Calculations on trigonal WSiC2(11-20) surface (P3m1) (d_slab = 9.3 Å) with PBE yield a surface energy of 1.98 J/m². With rSCAN, we obtain for PbSi5Ge4C2 (Cm) (remark: doubtful: it includes the strain energy of another functional's geometry) a formation energy of 0.33 eV per atom. With PBE+D3(BJ), we obtain for SnPt3S2Se6 (P2/m) a density of states within about 0.4 eV of the Fermi level of 0.149 states/eV per atom. Measurements on HfN (Fm-3m) find a band gap of 0 eV (a metal, no gap). Calculations on rocksalt HfN with PW91 yield a calculated band gap of 0.00 eV. Calculations on monoclinic SnNb2S6 (C2/m) with PBE+D3(BJ) yield a lattice constant a of 11.32 Å, a lattice constant b of 3.203 Å, a lattice constant c of 10.19 Å, a density of 4.681 g/cm³, a mean distance to the nearest neighbour of 2.502 Å and a β of the conventional cell of 107.4 °. Calculations on Bi at the Se position (site 2 of 4) in orthorhombic TaW3Se8 (Pmm2) (Bi doping level: 12.5%) with PBE+D3(BJ) yield a density of states within about 0.4 eV of the Fermi level of 0.253 states/eV per atom. Experiment gives MgGeN2 (Pna21) a band gap of 4.28 eV (film, optical transmittance). With PBEsol, we obtain for rhombohedral MgGeN2(11-20) surface (R-3m) (d_slab = 8.9 Å) a calculated smallest direct gap of 0.627 eV. Calculations on B20 PtGa(001) surface (d_slab = 5.0 Å) with PBE yield a surface energy of 0.97 J/m². With HSE06@PBE, we obtain for a free-standing 2D crystal of rhombohedral SnHfO3 (R-3) (layer count 2) an electron affinity of 2.15 eV. With PBEsol, we obtain for tetragonal Cs2SnBrCl5(100) surface (I4mm) (d_slab = 14.8 Å) a surface energy of 0.09 J/m². In experiments on undoped AlPO4 (phase not stated), the optical gap is 8.1 eV. With HSE06@PBE, we obtain for a neutral vacancy on the O sublattice in tetragonal AlPO4 (I-4) (biaxial ε_∥ = -1% on (001), 48 atoms/cell) a calculated widest gap near the Fermi level of 6.698 eV and a calculated gap between filled and empty levels of 6.698 eV. Calculations on the (110) surface of Fe2NiSi (F-43m) (7.9 Å film) with PBE yield a net magnetic moment of 1.24 μB per atom. Calculations on orthorhombic GaAl2P2N(100) surface (Imm2) (d_slab = 7.2 Å) with PBE0@PBE yield an electron affinity of 3.87 eV. Calculations on a free-standing 2D crystal of AuBr with PBEsol yield an electron affinity of 3.24 eV. Calculations on hexagonal RbAu4In6 (P-6m2) with r2SCAN+D3(BJ) yield a density of states within about 0.4 eV of the Fermi level of 0.324 states/eV per atom. Calculations on a neutral Al-on-In antisite in CdAlInTe4 (I-4) (35-atom cell) with r2SCAN yield a mean outward shift of the defect site's first shell of neighbours of -0.167 Å and a largest shift of a host atom of 0.168 Å. With HSE06, we obtain for orthorhombic YAl2N3(110) surface (Cmc21) (d_slab = 15.0 Å) a calculated band gap of 3.01 eV. With PBE+D3(BJ), we obtain for a free-standing 2D crystal of monoclinic Hf3ZrSe8 (C2/m) (layer count 2) an ionization potential of 5.45 eV. With PBEsol, we obtain for L10 CuNi(110) surface (d_slab = 5.2 Å) a work function of 5.00 eV. Calculations on Fe substituting for Ni in orthorhombic NiGe (Pnma) (25% Fe) with r2SCAN yield a density of states within about 0.4 eV of the Fermi level of 0.349 states/eV per atom, a spin polarisation near the Fermi level of -16.24 %, a net spin moment of the cell of 1.273 μB and a largest spin moment on one atom of 1.628 μB. Calculations on trigonal Mg2Cl3Br (P3m1) with PBE+D3(BJ) yield a lattice constant a of 3.669 Å and a lattice constant c of 11.89 Å. Measurements on LiF (Fm-3m) find an ionisation energy of 12 eV (photoemission threshold, Eg + Ea). Calculations on cubic LiF(110) surface (Fm-3m) (d_slab = 21.3 Å) with r2SCAN yield an ionization potential of 7.57 eV. Calculations on a free-standing 2D crystal of HfZrS2Se2 with HSEsol yield an ionization potential of 6.26 eV. With PBE, we obtain for rhombohedral ScVC2 (R-3m) a lattice constant a of 3.073 Å and a lattice constant c of 15.44 Å.